PBE+D3(BJ) run on trigonal Te (P3121) finished: Hill shear modulus = 23.71 GPa, isotropic Young's modulus in the Voigt–Reuss–Hill (VRH) scheme = 58.33 GPa, elastic stiffness constant C11 = 54.13 GPa, elastic stiffness constant C12 = 11.97 GPa, elastic stiffness constant C13 = 32.98 GPa, elastic stiffness constant C33 = 86.41 GPa; vs expt.: shear modulus 16 GPa (trigonal), Young's modulus 41.369 GPa, C11 32.7 GPa (trigonal, single crystal, constant electric field), C12 8.45 GPa (single crystal), C13 24.9 GPa (single crystal), C33 72.2 GPa (single crystal, 295 K, sound velocity)
PET-OMat-S (machine-learned potential) run on Hf2N5Si3 (I4/mmm) finished: atomic volume = 10.4 A^3/atom
DFT (PBEsol) run on AlVSe4, sheet, +0.75% biaxial strain in its plane finished: mean NN distance = 2.480 angstrom, thickness between the outermost atoms = 3.036 angstrom, distance from vanadium to the closest atom in its first coordination shell = 2.475 angstrom, maximum first-shell bond length around vanadium = 2.475 angstrom
PBEsol0 run on Nb-Mn-Co-Al compound NbMnCoAl (F-43m), -1% equibiaxial strain in (001) (remark: doubtful: the step to a band edge, which was taken from another method's bands, may not hold here) finished: calculated minimum direct band gap = 1.827 eV
SevenNet-l3i5 (machine-learned potential) run on bismuth ruthenium aluminum oxide (BiRuAl2O6) (R3) (remark: without LO-TO splitting) finished: highest-frequency Γ mode without LO–TO splitting = 645 cm⁻¹
DFT (PBEsol) run on Pb2SSe, sheet, +1% biaxial strain in its plane (remark: doubtful) finished: electron band mass = 0.14 m₀
PBE+D3(BJ) run on W2Mo2S3Se5 (P3m1), -1.5% biaxial strain in the (0001) plane finished: electron band mass = 0.49 m₀
DFT-LDA run on ordered Hf0.25Ti0.75O2 (Cmmm), +1% equibiaxial strain in (001) finished: atomic volume = 10.7 A^3/atom
PBE+D3(BJ) run on ordered AlSe0.5S0.5 (P63mc) finished: electron band mass = 0.49 m₀
rigid-ion Morse (force field) run on barium strontium titanium oxide (BaSr2Ti3O9) (P4/mmm), -0.8% equibiaxial strain in (001) finished: atomic volume = 12.2 A^3/atom
DFT (PBEsol) run on Bi2O8SbTa (Cm) finished: cell parameter a = 14.97 angstrom, unit-cell parameter b = 3.935 angstrom, c lattice constant = 5.537 angstrom, D_calc = 8.643 g/cm³, mean NN distance = 2.016 angstrom, conventional unit cell angle β = 90.43 °
PET-OMat-S (machine-learned potential) run on Ge2Si2TiW (Amm2) finished: minimum optical phonon frequency ω_min at the Γ point (imaginary modes negative) = 132.7 cm⁻¹
DFT-LDA run on ordered W0.2Mo0.8S2 (Cm), +2% equibiaxial strain in (100) finished: calculated band gap = 0.77 eV; vs expt.: W0.2Mo0.8S2 (alloy, P63/mmc): optical gap 1.82 eV (monolayer, PL emission energy, photoluminescence)
DFT (PBEsol) run on copper scandium aluminum oxide (Cu2ScAlO4) (P-6m2), +1.5% equibiaxial strain in (11-20) finished: out-of-plane strain ε⊥ for the (11-20) orientation = -1.141 %
EAM (force field) run on Ta2Ag (P-3m1) (remark: doubtful: it relaxed to a cell whose proportions differ from the given one's by over 8%) finished: Hill shear modulus = 49.61 GPa, isotropic Young's modulus in the Voigt–Reuss–Hill (VRH) scheme = 135.1 GPa, elastic stiffness constant C11 = 240.3 GPa, elastic stiffness constant C12 = 122.2 GPa, elastic stiffness constant C13 = 111.3 GPa, elastic stiffness constant C33 = 296.2 GPa
DFT (PBE) run on zirconium vanadium iridium silicide (Zr2VIr3Si3) (Amm2) finished: D_calc = 10.65 g/cm³, mean NN distance = 2.523 angstrom, cell parameter a = 3.927 angstrom, unit-cell parameter b = 10.89 angstrom, c lattice constant = 6.519 angstrom, average distance from the Ir site to its 12 nearest neighbors = 2.794 angstrom